Computed values

alpha-WC, uniaxially strained by +3% along [11-20]; PET-OMat-S (machine-learned potential); volume per atom 10.8 Å³ per atom [measured: unstrained WC (P-6m2): volume = 10.38 Å³/atom (diffraction)]
ordered Hf0.5Zr0.5Ag4 (space group #12); GGA-PBEsol; Debye temperature from elastic wave velocities 237.9 K
gold aluminum oxide AuAlO2 (space group #33), lattice fixed to that of AgAlO2; vdW-DF-C09; calculated band gap 0.95 eV
AlBiSe (space group Pnma), on the lattice of AlBiTe; GW (G0W0 from HSE06) (remark: doubtful); 589 nm extinction coefficient 0.080
NbMoSi3C5 (space group #160); SevenNet-l3i5 (machine-learned potential) (remark: without LO-TO splitting); highest optical phonon frequency at Γ 840 cm⁻¹
Mo2S3 (space group P21/m), +1% uniaxial strain along [010]; r²SCAN; maximum first-shell bond length around sulfur 2.690 Å
CrSbBi (space group #12), lattice fixed to that of MoSbBi; HSE; DOS within ~0.2 eV of EF 0.511 states/eV per atom
AgGaSeSO8 (space group #12), C2/m-ordered, unlike-pair fraction 100%; GGA-PBEsol; heat of formation -1.12 eV atom⁻¹
YCuGeS3 (space group P21/m), on the lattice of YCuSnS3; DD-PBE0+SOC; calculated band gap 1.81 eV
iridium palladium silicide IrPd5Si3 (space group #119); DFT-LDA; volume per atom 14.7 Å³ per atom
K2CN2 (space group #139); r²SCAN; conduction-band effective mass 0.69 mₑ
barium titanium oxide BaTiO3 (space group #156); GGA-PBEsol; heat of formation -2.73 eV atom⁻¹ [measured: BaTiO3 (P4mm): formation enthalpy = -1659.8 kJ/mol (298 K)]
pyrite-type MgTe2; PBEsol+SOC; conduction-band effective mass 0.40 mₑ
gold indium tin antimonide Au4In3Sn3Sb2 (space group #160), -0.5% biaxial strain parallel to (0001); r²SCAN; strain perpendicular to the (0001) plane 0.778 %
Ti4CoCu8Al3 intermetallic (space group #123), +1.6% biaxial strain parallel to (001); GGA-PBEsol; DOS within ~0.4 eV of EF 0.752 states/eV per atom; spin polarization near the Fermi level -6.39 %; highest spin magnetic moment among all atomic sites 1.275 μB; avg. in-plane stress (+ = tension) 1.393 GPa
ordered Mo1.5W1.5Sn (space group #148); HSE12; volume per atom 16.3 Å³ per atom